According to RPBE, the monoclinic Y₃AsTe₃(001) surface (P2₁/m) has an adsorption energy of H by RPBE of 0.69 eV, an adsorption energy of OH by RPBE of 0.03 eV and an adsorption energy of H less that of OH by RPBE of 0.66 eV.
According to HSE06, BaIn2O4 (P6322) has a calculated band gap of 2.82 eV. When BaIn2O4 (monoclinic, P21/c) is measured, the band gap is 2.8 eV (powder, diffuse reflectance).
According to r2SCAN, YFe10Si2 (C2/m) has a formation energy of -0.18 eV per atom.
At the r2SCAN level, ThNF (R-3m) shows an electronic permittivity by r2SCAN of 4.94.
At the r2SCAN+rVV10 level, tetragonal CuGa₅Se₈ (P4̄2m) shows an elongation of the equilibrium shape of 1, a flatness of the equilibrium shape of 1.542, a share of the equilibrium shape on its main form of face of 32 %, a mean surface energy of the equilibrium shape of 0.57 J/m², a formation energy of a 5 nm particle of -0.548 eV per atom and a sphericity of the equilibrium shape of 0.92.
At the r2SCAN level, Co5Si (Pmmn) shows a magnetic moment of 1.37 μB per atom.
According to r2SCAN+U+rVV10, the (100) face of periclase (MgO) has an ionization energy of 5.46 eV. When the (100) surface of MgO (Fm-3m) is measured, the ionisation energy is 6.7 eV (rock-salt, (100) face).
At the r2SCAN level, Co2Al5 (P63/mmc) shows a density of 4.45 g/cm³, an energy above competing phases of -17 meV/atom, a cohesive energy of 4.32 eV/atom and a states at Fermi level of 0.12 per eV per atom. As measured, it has a density of 4.329 g/cm³ (X-ray).
At the r2SCAN level, tetragonal CdAu₂F₈ (P4/mcc) shows an elongation of the equilibrium shape of 1, a flatness of the equilibrium shape of 1.15, a share of the equilibrium shape on its main form of face of 43 %, a mean surface energy of the equilibrium shape of 0.327 J/m², a formation energy of a 5 nm particle of -1.540 eV per atom and a sphericity of the equilibrium shape of 0.89.
According to r2SCAN, trigonal Ba₃CaIr₂O₉ (P3̄m1) has a density of 7.73 g/cm³, an energy above competing phases of 2 meV/atom, a cohesive energy of 5.40 eV/atom and a states at Fermi level of 0.16 per eV per atom.
According to r2SCAN+rVV10, rhombohedral SrHfSb₂ (R3̄m) has a bulk modulus of 59 GPa.
According to HSE06, monoclinic Sr₅W₃O₁₄ (Cc) has a volume of 14.4 Å³ per atom.
According to r2SCAN+rVV10, Ge5SeS4 (C2/m) has a volume of 19.9 Å³ per atom.
According to r2SCAN, the hexagonal YPtAs(112̄8) surface (P6₃/mmc) has a surface energy of 1.11 J/m².
According to r2SCAN, ZrNbCo4 (F-43m) has a volume of 13.4 Å³ per atom.
At the HSE06 level, triclinic HgAlI₄ (P1̄) shows a calculated least direct gap of 2.92 eV and a calculated band gap with spin-orbit coupling of 2.66 eV.
At the G0W0 with spin-orbit coupling level, tetragonal Mg₃Cd₈Zn₄SnTe₁₆ (I4̄) shows a calculated band gap of 0.99 eV.
At the r2SCAN level, the monoclinic CuPdF₄(111̄) surface (C2/m) (slab: large) shows an adsorption energy of OOH by r2SCAN of 3.49 eV.
According to r2SCANh, monoclinic Sr₇GeNb₁₆O₃₂ (Cm) has a formation energy of -2.81 eV per atom.
At the r2SCAN+rVV10 level, rhombohedral Sr₃GdAl₈ (R3m) (remark: 58% if the elements aren't told apart) shows a share of the equilibrium shape on its main form of face of 27 %.
According to RPBE, the orthorhombic La₂AlGe(001) surface (Amm2) has an adsorption energy of O by RPBE of -1.90 eV, an adsorption energy of CO by RPBE of -1.34 eV and an adsorption energy of O less that of CO by RPBE of -0.56 eV.
According to r2SCAN, the monoclinic Zr₂AlGe(111) surface (P2₁/m) has a surface energy of 1.66 J/m².
According to r2SCAN, the (100) surface of HgCd7In16Br32 (C2/m) has a surface energy of 0.10 J/m².
At the r2SCAN level, hexagonal Sr₃Co(CN)₃ (P6₃/m) shows a magnetic moment of 0.00 μB per atom.